Calculated properties

Experiment gives PtFe (P4/mmm) a shear modulus of 90.5 GPa (293 K, electromagnetic acoustic resonance) and a Young's modulus of 237.2 GPa (293 K, electromagnetic acoustic resonance). Within SevenNet-l3i5 (machine-learned potential), rhombohedral PtFe (space group R-3m, no. 166) is found to have a G_Hill of 45.77 GPa, a modulus of elasticity (Hill average) of 127.6 GPa, an elastic constant C11 of 260.2 GPa, an elastic constant C12 of 149.6 GPa, an elastic constant C13 of 176.3 GPa and an elastic constant C33 of 293.9 GPa.

tetragonal TlPb2F5 (space group I4/mmm, no. 139) was studied in rev-vdW-DF2, where its G_Hill equals 13.77 GPa, its modulus of elasticity (Hill average) equals 35.95 GPa, its elastic constant C11 equals 93.93 GPa, its elastic constant C12 equals 38.90 GPa and its elastic constant C13 equals 7.58 GPa.

Within PET-OMat-S (machine-learned potential), monoclinic Ta5Al (space group C2/m, no. 12) is found to have a G_Hill of 50.76 GPa, a modulus of elasticity (Hill average) of 138.4 GPa, a Hill-averaged Poisson ratio of 0.363, a longitudinal sound velocity vl (polycrystalline) of 4.058 km/s, a transverse sound velocity vt of the polycrystalline aggregate of 1.883 km/s and a θD from the mean sound velocity of 240.9 K.

GeBi2Sb2Se7 (space group P-3m1) was studied in rVV10, where its G_Hill equals 24.09 GPa, its modulus of elasticity (Hill average) equals 60.26 GPa, its elastic constant C11 equals 86.34 GPa, its elastic constant C12 equals 24.35 GPa, its elastic constant C13 equals 25.75 GPa and its elastic constant C33 equals 49.73 GPa.

Within MACE-MPA-0 (machine-learned potential), tetragonal Pd5PbGe (space group P4/mmm, no. 123) is found to have a G_Hill of 41.65 GPa, a modulus of elasticity (Hill average) of 112.5 GPa, an elastic constant C11 of 169.4 GPa, an elastic constant C12 of 111.9 GPa, an elastic constant C13 of 99.53 GPa and an elastic constant C33 of 170.3 GPa.

Within SevenNet-0 (machine-learned potential), trigonal Al4B2As5Sb (space group P3m1, no. 156) is found to have a G_Hill of 28.06 GPa, a modulus of elasticity (Hill average) of 74.13 GPa, an elastic constant C11 of 99.64 GPa, an elastic constant C12 of 44.38 GPa, an elastic constant C13 of 47.16 GPa and an elastic constant C33 of 157.3 GPa.

cubic Hf4GaS8 (space group F-43m, no. 216) (on the lattice of Ti4GaS8) was studied in PET-OMat-S (machine-learned potential), where its G_Hill equals 30.05 GPa, its modulus of elasticity (Hill average) equals 82.04 GPa, its elastic constant C11 equals 138.6 GPa, its elastic constant C12 equals 82.72 GPa, its elastic constant C44 equals 31.54 GPa and its Hill-averaged Poisson ratio equals 0.365.

Within PET-OMat-S (machine-learned potential), orthorhombic ZrNiSi3 (space group Cmmm, no. 65) is found to have a G_Hill of 91.45 GPa, a modulus of elasticity (Hill average) of 226.8 GPa, a Hill-averaged Poisson ratio of 0.240, a longitudinal sound velocity vl (polycrystalline) of 7.204 km/s, a transverse sound velocity vt of the polycrystalline aggregate of 4.214 km/s and a θD from the mean sound velocity of 562.8 K.

monoclinic CaCu2SiSe3Te (space group Cm, no. 8) (Cm order with 44% unlike pairs) was studied in PET-MAD-S 1.6 (machine-learned potential) (remark: doubtful), where its G_Hill equals 12.73 GPa, its modulus of elasticity (Hill average) equals 35.09 GPa, its maximum phonon frequency at Γ (simulation cell) equals 413.7 cm^-1, its energy relative to the Cm ordering with 54% unlike pairs equals 9.434 meV atom⁻¹, its Hill-averaged Poisson ratio equals 0.379 and its longitudinal sound velocity vl (polycrystalline) equals 3.691 km/s.

tetragonal TiTaRu2Ga4 (space group P4mm, no. 99) was studied in PET-OMat-S (machine-learned potential), where its G_Hill equals 37.35 GPa, its modulus of elasticity (Hill average) equals 101.0 GPa, its elastic constant C11 equals 168.0 GPa, its elastic constant C12 equals 88.08 GPa, its elastic constant C13 equals 90.00 GPa and its elastic constant C33 equals 152.6 GPa.

Within PET-OMat-S (machine-learned potential), cubic Sr2AgBi (space group Pm-3m, no. 221) is found to have a G_Hill of 13.81 GPa, a modulus of elasticity (Hill average) of 35.70 GPa, a maximum phonon frequency at Γ (simulation cell) of 118.9 cm^-1, a total-energy difference E − E(ordered Fm-3m) of 73.89 meV atom⁻¹, a Hill-averaged Poisson ratio of 0.292 and a longitudinal sound velocity vl (polycrystalline) of 2.765 km/s.

Within MACE-MPA-0 (machine-learned potential), tetragonal MnNi6Cu (space group P4/mmm, no. 123) is found to have a G_Hill of 87.07 GPa, a modulus of elasticity (Hill average) of 224.5 GPa, an elastic constant C11 of 253.4 GPa, an elastic constant C12 of 146.8 GPa, an elastic constant C13 of 139.5 GPa and an elastic constant C33 of 242.4 GPa.

Within PET-OMat-S (machine-learned potential), orthorhombic Ag2HgSnS2Se2 (space group Amm2, no. 38) is found to have a G_Hill of 14.60 GPa, a modulus of elasticity (Hill average) of 39.53 GPa, a maximum phonon frequency at Γ (simulation cell) of 292.6 cm^-1, a total-energy difference E − E(ordered Fmm2) of 1.462 meV atom⁻¹, a Hill-averaged Poisson ratio of 0.354 and a longitudinal sound velocity vl (polycrystalline) of 3.343 km/s.

MgCdTe2 (space group P-3m1) was studied in MACE-MPA-0 (machine-learned potential), where its G_Hill equals 13.88 GPa, its modulus of elasticity (Hill average) equals 38.03 GPa, its elastic constant C11 equals 71.10 GPa, its elastic constant C12 equals 40.42 GPa, its elastic constant C13 equals 33.97 GPa and its elastic constant C33 equals 81.00 GPa.

cubic MoNi3 (space group Pm-3n, no. 223) was studied in GGA-PBEsol, where its G_Hill equals 42.21 GPa, its modulus of elasticity (Hill average) equals 120.0 GPa, its structural energy difference relative to the Pmmn form equals 67.72 meV atom⁻¹ and its Hill-averaged Poisson ratio equals 0.421.

Within MACE-MPA-0 (machine-learned potential), MgHg4Zn2Te7 (space group Imm2) is found to have a G_Hill of 15.09 GPa, a modulus of elasticity (Hill average) of 39.83 GPa, a Hill-averaged Poisson ratio of 0.320, a longitudinal sound velocity vl (polycrystalline) of 2.997 km/s, a transverse sound velocity vt of the polycrystalline aggregate of 1.541 km/s and a θD from the mean sound velocity of 157.8 K.

Pb4ZnSe4Te (space group P3m1) was studied in GFN1-xTB (tight binding), where its G_Hill equals 27.48 GPa, its modulus of elasticity (Hill average) equals 73.18 GPa, its Hill-averaged Poisson ratio equals 0.332, its longitudinal sound velocity vl (polycrystalline) equals 3.644 km/s, its transverse sound velocity vt of the polycrystalline aggregate equals 1.829 km/s and its θD from the mean sound velocity equals 203.5 K.

tetragonal AgCo2AlTe4 (space group I-42m, no. 121) was studied in GGA-PBEsol (remark: not the ground state; doubtful: the cell is unstable against strain in DFT), where its G_Hill equals 8.96 GPa, its modulus of elasticity (Hill average) equals 25.74 GPa, its elastic constant C11 equals 75.35 GPa, its elastic constant C12 equals 67.90 GPa, its elastic constant C13 equals 60.92 GPa and its elastic constant C33 equals 75.18 GPa.

Within SevenNet-l3i5 (machine-learned potential), rhombohedral HgGaSbSe (space group R3m, no. 160) (on the lattice of HgGaSbTe) is found to have a G_Hill of 15.42 GPa, a modulus of elasticity (Hill average) of 38.47 GPa, an elastic constant C11 of 49.36 GPa, an elastic constant C12 of 16.95 GPa, an elastic constant C13 of 10.34 GPa and an elastic constant C33 of 54.31 GPa.

Within PET-OMat-S (machine-learned potential), tetragonal Cu3Co4Si (space group I4/mmm, no. 139) is found to have a G_Hill of 63.01 GPa, a modulus of elasticity (Hill average) of 169.0 GPa, an elastic constant C11 of 323.4 GPa, an elastic constant C12 of 50.95 GPa, an elastic constant C13 of 164.4 GPa and an elastic constant C33 of 192.6 GPa.

Within r²SCAN+D3(BJ), monoclinic C6H9BF3NO (space group P2_1/c, no. 14) is found to have a G_Hill of 7.83 GPa, a modulus of elasticity (Hill average) of 20.19 GPa and a Hill-averaged Poisson ratio of 0.289.

Within GGA-PBEsol, cubic NaVN2 (space group Fd-3m, no. 227) is found to have a G_Hill of 17.35 GPa, a modulus of elasticity (Hill average) of 49.46 GPa, an elastic constant C11 of 122.0 GPa, an elastic constant C12 of 103.9 GPa and an elastic constant C44 of 26.80 GPa.

Within PET-OMat-S (machine-learned potential), orthorhombic BaSrMg5Cu5 (space group Pmmm, no. 47) is found to have a G_Hill of 21.03 GPa, a modulus of elasticity (Hill average) of 54.16 GPa, a Hill-averaged Poisson ratio of 0.288, a longitudinal sound velocity vl (polycrystalline) of 4.078 km/s, a transverse sound velocity vt of the polycrystalline aggregate of 2.227 km/s and a θD from the mean sound velocity of 265.2 K.

CaHgGe (space group P4/nmm) was studied in PET-MAD-S 1.6 (machine-learned potential), where its G_Hill equals 22.39 GPa, its modulus of elasticity (Hill average) equals 58.25 GPa, its structural energy difference relative to the P63/mmc form equals 89.16 meV atom⁻¹, its Hill-averaged Poisson ratio equals 0.301, its longitudinal sound velocity vl (polycrystalline) equals 3.301 km/s and its transverse sound velocity vt of the polycrystalline aggregate equals 1.762 km/s.